formula & symmetry & system & method & remark & result & measured \\
\hline
half-Heusler LiInGe & - & - & DFT (PBEsol) & - & lattice parameter along the a axis 6.289 angstrom; theoretical density 5.190 g/cm3; average distance from each atom to its closest neighbor 2.723 angstrom & a = 6.304 Å (MgAgAs type) \\
Bi2RuFeO6 & R3 & -1.6% axial strain in the [0001] direction & DFT (PBE) & - & lattice parameter along the a axis 5.681 angstrom; unit-cell edge length c 13.67 angstrom; theoretical density 8.748 g/cm3; average distance from each atom to its closest neighbor 2.090 angstrom; shortest Ru–neighbor distance in the first coordination shell 2.045 angstrom; largest Ru–ligand distance in the first coordination shell 2.050 angstrom & - \\
InGaAlN3 & Cm & - & DFT (r2SCAN) & - & lattice parameter along the a axis 10.85 angstrom; unit cell dimension b 3.248 angstrom; unit-cell edge length c 4.630 angstrom; theoretical density 5.706 g/cm3; average distance from each atom to its closest neighbor 1.941 angstrom; β (conventional cell) 115.3 deg & - \\
GeSi4C & Imm2 & +2% axial strain in the [001] direction & DFT-LDA & - & lattice parameter along the a axis 3.544 angstrom; unit cell dimension b 3.609 angstrom; unit-cell edge length c 15.78 angstrom; theoretical density 3.240 g/cm3; average distance from each atom to its closest neighbor 2.172 angstrom; shortest Ge–neighbor distance in the first coordination shell 2.115 angstrom & - \\
Ta4C3N & Fmm2 & - & DFT (PBEsol) & - & lattice parameter along the a axis 5.711 angstrom; unit cell dimension b 6.000 angstrom; unit-cell edge length c 10.38 angstrom; theoretical density 14.45 g/cm3; average distance from each atom to its closest neighbor 2.232 angstrom; shortest N–neighbor distance in the first coordination shell 2.238 angstrom & - \\
YLaCo2Si2 & P4mm & - & DFT (PBEsol) & - & lattice parameter along the a axis 3.936 angstrom; unit-cell edge length c 6.993 angstrom; theoretical density 6.158 g/cm3; average distance from each atom to its closest neighbor 2.512 angstrom; shortest Y–neighbor distance in the first coordination shell 2.866 angstrom; largest Y–ligand distance in the first coordination shell 3.263 angstrom & - \\
AlN & - & 2D sheet & DFT (PBEsol) & - & lattice parameter along the a axis 3.116 angstrom; average distance from each atom to its closest neighbor 1.799 angstrom; distance between the outermost atomic planes 0.000 angstrom; shortest N–neighbor distance in the first coordination shell 1.799 angstrom; largest N–ligand distance in the first coordination shell 1.799 angstrom & - \\
KZnSb & P63mc & - & DFT (PBEsol) & - & lattice parameter along the a axis 4.513 angstrom; unit-cell edge length c 11.70 angstrom; theoretical density 3.640 g/cm3; average distance from each atom to its closest neighbor 2.889 angstrom & - \\
YIn2Al2N5 & Cm & -2% axial strain in the [010] direction & DFT (PBE) & - & lattice parameter along the a axis 11.41 angstrom; unit cell dimension b 3.330 angstrom; unit-cell edge length c 8.445 angstrom; theoretical density 5.290 g/cm3; average distance from each atom to its closest neighbor 1.995 angstrom; shortest Al–neighbor distance in the first coordination shell 1.897 angstrom & - \\
In6TeSe2S3 & Cm & -2.4% axial strain in the [100] direction & PBE+D3(BJ) & - & lattice parameter along the a axis 6.778 angstrom; unit cell dimension b 12.12 angstrom; unit-cell edge length c 8.653 angstrom; theoretical density 5.196 g/cm3; average distance from each atom to its closest neighbor 2.605 angstrom; shortest S–neighbor distance in the first coordination shell 2.550 angstrom & - \\
GeSb2Te4 & - & sheet & DFT (PBEsol) & - & lattice parameter along the a axis 4.192 angstrom; average distance from each atom to its closest neighbor 2.951 angstrom; distance between the outermost atomic planes 10.93 angstrom; shortest Ge–neighbor distance in the first coordination shell 2.798 angstrom; largest Ge–ligand distance in the first coordination shell 2.798 angstrom & - \\
LaYAl2S6 & R32 & biaxially strained by +2.4% in the (0001) plane & DFT (PBEsol) & - & lattice parameter along the a axis 6.834 angstrom; unit-cell edge length c 14.79 angstrom; theoretical density 3.948 g/cm3; average distance from each atom to its closest neighbor 2.483 angstrom; shortest Y–neighbor distance in the first coordination shell 2.721 angstrom; largest Y–ligand distance in the first coordination shell 2.721 angstrom & - \\
cubic K3Bi & - & - & DFT (r2SCAN) & - & lattice parameter along the a axis 8.607 angstrom; theoretical density 3.398 g/cm3; average distance from each atom to its closest neighbor 3.727 angstrom; shortest Bi–neighbor distance in the first coordination shell 3.727 angstrom; largest Bi–ligand distance in the first coordination shell 3.727 angstrom & a = 8.805 Å (BiF3 type); K3Bi (hexagonal, P63/mmc): density = 2.98 g/cm³ (calculated (X-ray) density) \\
Co2OTe & P3m1 & +2.4% axial strain in the [11-20] direction & DFT (PBEsol) & - & lattice parameter along the a axis 3.400 angstrom; unit-cell edge length c 5.768 angstrom; theoretical density 7.375 g/cm3; average distance from each atom to its closest neighbor 2.007 angstrom; shortest O–neighbor distance in the first coordination shell 1.822 angstrom; largest O–ligand distance in the first coordination shell 1.987 angstrom & - \\
Si2GeO6 & C2 & - & DFT (PBEsol) & - & lattice parameter along the a axis 8.666 angstrom; unit cell dimension b 4.932 angstrom; unit-cell edge length c 5.511 angstrom; theoretical density 3.170 g/cm3; average distance from each atom to its closest neighbor 1.639 angstrom; β (conventional cell) 90.65 deg & - \\
TlRbAu2O4 & Amm2 & - & DFT (PBEsol) & doubtful & lattice parameter along the a axis 6.038 angstrom; unit cell dimension b 4.456 angstrom & - \\
TaNbS4 & P-3m1 & +1.2% uniaxial strain along [1-100] & PBE+D3(BJ) & - & lattice parameter along the a axis 3.352 angstrom; unit-cell edge length c 22.97 angstrom; theoretical density 6.016 g/cm3; average distance from each atom to its closest neighbor 2.468 angstrom; shortest Nb–neighbor distance in the first coordination shell 2.468 angstrom; largest Nb–ligand distance in the first coordination shell 2.474 angstrom & - \\
Ru4Pt2NiAl7 & P4mm & at a pressure of 8 GPa & DFT (r2SCAN) & - & lattice parameter along the a axis 2.984 angstrom; unit-cell edge length c 20.23 angstrom; theoretical density 9.605 g/cm3; average distance from each atom to its closest neighbor 2.524 angstrom; shortest Ru–neighbor distance in the first coordination shell 2.498 angstrom; largest Ru–ligand distance in the first coordination shell 2.984 angstrom & - \\
Pb3HfTi2O9 & Cmmm & at a pressure of 4 GPa & DFT (r2SCAN) & - & lattice parameter along the a axis 5.615 angstrom; unit cell dimension b 16.84 angstrom; unit-cell edge length c 3.993 angstrom; theoretical density 9.149 g/cm3; average distance from each atom to its closest neighbor 2.090 angstrom; shortest Ti–neighbor distance in the first coordination shell 1.907 angstrom & - \\
Er2Mn3Ge5 & Ibam & - & DFT (PBE) & - & lattice parameter along the a axis 9.669 angstrom; unit cell dimension b 12.39 angstrom; unit-cell edge length c 5.579 angstrom & - \\
CaWO4 & I41/amd & - & DFT (PBE) & - & lattice parameter along the a axis 7.446 angstrom; unit-cell edge length c 6.722 angstrom; theoretical density 5.132 g/cm3; average distance from each atom to its closest neighbor 1.889 angstrom & CaWO4 (scheelite, I41/a): density = 6.12 g/cm³ (X-ray density) \\
HfSc3N4 & Pm-3m & - & DFT (PBEsol) & - & lattice parameter along the a axis 4.467 angstrom; theoretical density 6.881 g/cm3; average distance from each atom to its closest neighbor 2.234 angstrom & - \\
Zn2AsBr & R-3m & - & DFT (r2SCAN) & - & lattice parameter along the a axis 3.852 angstrom; unit-cell edge length c 19.15 angstrom; theoretical density 5.782 g/cm3; average distance from each atom to its closest neighbor 2.647 angstrom & - \\
Bi3AsO7 & P-1 & - & DFT (PBE) & - & lattice parameter along the a axis 6.448 angstrom; unit cell dimension b 7.143 angstrom; unit-cell edge length c 7.570 angstrom; theoretical density 8.324 g/cm3; average distance from each atom to its closest neighbor 2.008 angstrom; shortest As–neighbor distance in the first coordination shell 1.838 angstrom & - \\
AlBN2 & R3m & -1% biaxial strain in the (0001) plane & DFT (PBE) & - & lattice parameter along the a axis 2.837 angstrom; unit-cell edge length c 14.11 angstrom; theoretical density 3.333 g/cm3; average distance from each atom to its closest neighbor 1.644 angstrom; shortest Al–neighbor distance in the first coordination shell 1.804 angstrom; largest Al–ligand distance in the first coordination shell 1.888 angstrom & - \\
BaPbTi2O6 & Pm & biaxially strained by -1.5% in the (001) plane & DFT (PBEsol) & - & lattice parameter along the a axis 3.883 angstrom; unit cell dimension b 5.543 angstrom; unit-cell edge length c 5.729 angstrom; theoretical density 7.221 g/cm3; average distance from each atom to its closest neighbor 2.028 angstrom; shortest Pb–neighbor distance in the first coordination shell 2.487 angstrom & - \\
In3GaP2As2 & Cm & - & DFT (PBE) & - & lattice parameter along the a axis 14.01 angstrom; unit cell dimension b 4.209 angstrom; unit-cell edge length c 7.303 angstrom; theoretical density 4.899 g/cm3; average distance from each atom to its closest neighbor 2.533 angstrom; β (conventional cell) 99.90 deg & - \\
In3Al2P5 & I-4m2 & biaxially strained by -1% in the (001) plane & DFT (PBEsol) & - & lattice parameter along the a axis 3.998 angstrom; unit-cell edge length c 28.87 angstrom; theoretical density 3.981 g/cm3; average distance from each atom to its closest neighbor 2.451 angstrom; shortest P–neighbor distance in the first coordination shell 2.383 angstrom; largest P–ligand distance in the first coordination shell 2.526 angstrom & - \\
TmEuIr2Ge4 & Immm & - & PBE+U & - & lattice parameter along the a axis 4.389 angstrom; unit cell dimension b 8.909 angstrom; unit-cell edge length c 16.27 angstrom & - \\
Ge9Si & I-4m2 & biaxially strained by +2.4% in the (001) plane & DFT (r2SCAN) & - & lattice parameter along the a axis 4.095 angstrom; unit-cell edge length c 27.66 angstrom; theoretical density 4.882 g/cm3; average distance from each atom to its closest neighbor 2.467 angstrom; shortest Si–neighbor distance in the first coordination shell 2.443 angstrom; largest Si–ligand distance in the first coordination shell 2.443 angstrom & - \\
GaP & R-3m & - & DFT (PBEsol) & - & lattice parameter along the a axis 3.828 angstrom; unit-cell edge length c 19.07 angstrom; theoretical density 4.147 g/cm3; average distance from each atom to its closest neighbor 2.286 angstrom; shortest Ga–neighbor distance in the first coordination shell 2.368 angstrom; largest Ga–ligand distance in the first coordination shell 2.448 angstrom & GaP (zincblende, F-43m): density = 4.13 g/cm³ (300 K) \\
K2PtC2 & P-3m1 & biaxially strained by +2% in the (0001) plane & DFT (PBE) & - & lattice parameter along the a axis 5.292 angstrom; unit-cell edge length c 5.218 angstrom; theoretical density 3.902 g/cm3; average distance from each atom to its closest neighbor 2.147 angstrom; shortest Pt–neighbor distance in the first coordination shell 1.970 angstrom; largest Pt–ligand distance in the first coordination shell 1.970 angstrom & unstrained K2PtC2 (P-3m1): a = 5.123 Å (298 K, neutron powder diffraction) \\